Calculated properties

MnCo3Ge2O8 (Imma)
functional: DFT (r2SCAN)
magnetic moment per atom: 0.14 μB/atom

Al7P2As3Sb2 (Cm)
functional: DFT (r2SCAN)
cell volume per atom: 23.9 Å3/atom

LuVBiO (Pmma)
functional: DFT (r2SCAN)
formation energy from the elements: -1.63 eV per atom

Ta3Ru2CN4 (P3m1)
functional: PET-OMat-S (machine-learned potential)
lowest zone-centre optic mode frequency (negative when imaginary): -121.3 cm⁻¹

Ir4CoAl5 (P4/mmm)
functional: DFT-LDA
magnetic moment per atom: 0.00 μB/atom

Mo2InGaO8 (Imm2), at 2.5 GPa
functional: PET-OMat-S (machine-learned potential)
cell volume per atom: 11.6 Å3/atom

Ga2Al2BAs5 (R3m)
functional: hybrid DFT (HSE06)
calculated bandgap: 0.91 eV

Sb2S3 (R-3c), pressure: 1 GPa
functional: hybrid DFT (HSE06)
calculated bandgap: 1.62 eV
experiment: Sb2S3 (Pnma) at ambient pressure: band gap = 1.7 eV (0 K)

HfNi4Cd (F-43m)
functional: SevenNet-l3i5 (machine-learned potential)
Voigt–Reuss–Hill shear modulus: 54.98 GPa
E_VRH: 150.8 GPa
elastic tensor component C11: 252.0 GPa
elastic tensor component C12: 166.7 GPa
elastic tensor component C44: 65.16 GPa
ν (Hill average): 0.371

GeH3Cl (Cmc21), pressure: 2 GPa
functional: HSE06+D3
longest Ge bond length in the first coordination shell: 1.509 Å
volume strain ε_V: -17.07 %

CsIF (I4/mmm)
functional: PET-MAD-S 1.6 (machine-learned potential)
cell volume per atom: 34.4 Å3/atom

Y2TaNbSn2 (P-4m2)
functional: DFT (r2SCAN)
density: 7.982 g/cm^3
average nearest-neighbour interatomic distance: 2.980 Å
a: 4.212 Å
lattice constant c: 8.080 Å
avg. NN distance at the Sn site (9 neighbors): 3.030 Å

orthorhombic BaSi2, pressure: 4 GPa
functional: DFT (r2SCAN)
longest Ba bond length in the first coordination shell: 3.634 Å
volume strain ε_V: -9.199 %

Mn5Ga (Cmmm), +0.5% biaxial strain in the (001) plane
functional: PBEsol+DMFT
max. long-lived d moment (PM state): 2.802 μB
largest equal-time local magnetic moment of any d shell: 3.142 μB

USb2 (Pa-3)
functional: hybrid DFT (HSE06)
largest on-site spin moment: 2.348 μB
experiment: USb2 (P4/nmm): ordered moment = 1.88 μB (for U)

Zr6TiV3Ag2 (I4mm)
functional: DFT (r2SCAN)
remark: doubtful
cell volume per atom: 19.9 Å3/atom

HfRhIn5 (P4/mmm)
functional: DFT-LDA
formation energy from the elements: -0.28 eV per atom

PtAg3 (Pm-3m)
functional: MS-PBEl
remark: doubtful
electronic density of states near the Fermi level (within about 0.2 eV): 0.299 states/eV per atom

Ca5Ga4Pb (P4/mmm)
functional: DFT (r2SCAN)
density: 4.492 g/cm^3
average nearest-neighbour interatomic distance: 3.168 Å
a: 3.675 Å
lattice constant c: 18.79 Å
avg. NN distance at the Pb site (14 neighbors): 3.574 Å

LiCd2GaTe4 (I-42m), lattice parameters set to LiCd2InTe4 values
functional: DFT (PBEsol)
effective mass of electrons: 0.11 m0

ZrPt6Cu (P4/mmm), at 4 GPa
functional: vdW-DF-C09
calculated bandgap: 0.00 eV

ZnOsPd6 (P4/mmm)
functional: DFT (r2SCAN)
calculated bandgap: 0.00 eV

BeFe2Si (Fm-3m)
functional: OFR2
formation energy from the elements: -0.34 eV per atom

NbAs (Cmcm)
functional: r2SCAN+SOC
electronic density of states near the Fermi level (within about 0.4 eV): 0.482 states/eV per atom